DFT results

With BLYP, we obtain for intermetallic Au$_{2}$NiIn [I$\bar{4}$m2, no. 119] a DOS within ~0.2 eV of E$_{F}$ of 0.475 states/eV per atom and a mean Fermi velocity ⟨v$_{F}$⟩ of 6.822 10⁵ m/s.

With r2SCAN, we obtain for intermetallic SrCaCd$_{2}$Sn$_{2}$ [P3m1, no. 156] (on the lattice of SrCaZn2Sn2) (remark: doubtful: it relaxed to a cell whose proportions differ from the given one's by over 8%) a DOS within ~0.2 eV of E$_{F}$ of 0.316 states/eV per atom.

Calculations on Sc4OSe3 [Cmmm] (on the lattice of Sc4CSe3) with PBEsol (remark: doubtful: the average over energy may be far from the value at the Fermi level itself, and can even change the other way) yield a DOS within ~0.2 eV of E$_{F}$ of 0.439 states/eV per atom.

Calculations on intermetallic AgAl$_{4}$ [R$\bar{3}$m, no. 166] (+1% uniaxial strain along [11-20]) with PBEsol (remark: doubtful) yield a DOS within ~0.2 eV of E$_{F}$ of 0.320 states/eV per atom.

With PBEsol+SOC, we obtain for Pb$_{2}$SiGe$_{3}$ [Cm, no. 8] a DOS within ~0.2 eV of E$_{F}$ of 0.111 states/eV per atom.

With optB86b-vdW, we obtain for SrHfAu2 [P4/mmm] a DOS within ~0.2 eV of E$_{F}$ of 0.778 states/eV per atom.

Calculations on yttrium scandium rhodium silicide (Y$_{3}$Sc$_{3}$RhSi$_{2}$) [P$\bar{6}$2m, no. 189] with LDA yield a DOS within ~0.2 eV of E$_{F}$ of 1.142 states/eV per atom.

With r²SCAN+SOC, we obtain for SiGe$_{4}$C [P3m1, no. 156] (+2.25% uniaxial strain along [1-100], other dimensions held) a DOS within ~0.2 eV of E$_{F}$ of 0.072 states/eV per atom, a ΔE vs. the undeformed cell of 4.660 meV per atom and an axial stress under uniaxial loading (tensile positive) of 3.505 GPa.

Calculations on rubidium rhenium chloride (RbReCl$_{6}$) [R$\bar{3}$, no. 148] (on the lattice of CsReCl6) with rev-vdW-DF2 yield a DOS within ~0.2 eV of E$_{F}$ of 0.637 states/eV per atom, a spin polarization near the Fermi level of 99.99 % and a largest single-site spin moment (m$_{max}$) of 1.529 μ_B.

Calculations on intermetallic V$_{5}$Pd [P4/mmm, no. 123] with PBEsol+SOC yield a DOS within ~0.2 eV of E$_{F}$ of 1.080 states/eV per atom.

With HISS, we obtain for Ga3Al2NSb4 [R3m] a DOS within ~0.2 eV of E$_{F}$ of 0.077 states/eV per atom.

Calculations on magnesium indium nitride (Mg$_{3}$InN) [Pm$\bar{3}$m, no. 221] with LAK yield a DOS within ~0.2 eV of E$_{F}$ of 0.270 states/eV per atom.

With HSE06, we obtain for Ta$_{2}$CSi [Pmc2$_{1}$, no. 26] a DOS within ~0.2 eV of E$_{F}$ of 0.214 states/eV per atom.

With r2SCAN, we obtain for manganese germanide (MnGe) [P6/mmm, no. 191] a DOS within ~0.2 eV of E$_{F}$ of 0.313 states/eV per atom, a spin polarization near the Fermi level of -28.96 % and a largest single-site spin moment (m$_{max}$) of 2.475 μ_B. In the lab, MnGe (P213) shows an ordered moment of 1.81 μB (for Mn, in a model of a helix of constant moment, at 1.8 K, by neutron diffraction, on a powder).

Calculations on La2CoSn [R3m] (+1.6% biaxial strain in the (11-20) plane) with optB88-vdW yield a DOS within ~0.2 eV of E$_{F}$ of 0.993 states/eV per atom, a mean Fermi velocity ⟨v$_{F}$⟩ of 2.166 10⁵ m/s, a ΔE vs. the undeformed cell of 1.865 meV per atom and an average in-plane stress (σ$_{xx}$ + σ$_{yy}$)/2 (tensile > 0) of 0.681 GPa.

Calculations on lanthanum zinc silicide (La$_{3}$Zn$_{2}$Si) [P4/mmm, no. 123] with SCAN yield a DOS within ~0.2 eV of E$_{F}$ of 1.018 states/eV per atom.

Calculations on Si$_{5}$C [I$\bar{4}$m2, no. 119] (on the lattice of Ge5C) with PBEsol yield a DOS within ~0.2 eV of E$_{F}$ of 0.045 states/eV per atom.

With r²SCAN+D3(BJ)+SOC, we obtain for scandium zirconium magnesium nitride (ScZr$_{2}$MgN) [P4/mmm, no. 123] a DOS within ~0.2 eV of E$_{F}$ of 0.436 states/eV per atom.

With PBEsol, we obtain for Eu4CdSTe4 [R3m] a DOS within ~0.2 eV of E$_{F}$ of 1.582 states/eV per atom, a spin polarization near the Fermi level of 96.19 % and a largest single-site spin moment (m$_{max}$) of 6.843 μ_B.

Calculations on scandium telluride (ScTe) [P6$_{3}$/mmc, no. 194] (at 3 GPa) with PBEsol yield a DOS within ~0.2 eV of E$_{F}$ of 0.515 states/eV per atom.

Calculations on Mg3Rh2Cu [P4/mmm] with PBEsol yield a DOS within ~0.2 eV of E$_{F}$ of 0.341 states/eV per atom, a Voigt–Reuss–Hill shear modulus of 53.27 GPa, a Hill Young's modulus E$_{H}$ of 137.1 GPa, an elastic stiffness coefficient c$_{11}$ of 147.9 GPa, an elastic stiffness coefficient c$_{12}$ of 95.71 GPa and an elastic stiffness coefficient c$_{13}$ of 77.52 GPa.

Calculations on hexagonal Co$_{3}$N (+1.5% uniaxial strain along [0001]) with rMGGAC yield a DOS within ~0.2 eV of E$_{F}$ of 0.855 states/eV per atom, a spin polarization near the Fermi level of -72.87 % and a largest single-site spin moment (m$_{max}$) of 1.390 μ_B.

Calculations on LaAu2Si2 [I4/mmm] with HSE06 yield a DOS within ~0.2 eV of E$_{F}$ of 0.218 states/eV per atom.

With mTASK, we obtain for intermetallic V$_{4}$Cr [R$\bar{3}$m, no. 166] (+2.25% shear strain between [11-20] and [0001]) a DOS within ~0.2 eV of E$_{F}$ of 1.242 states/eV per atom.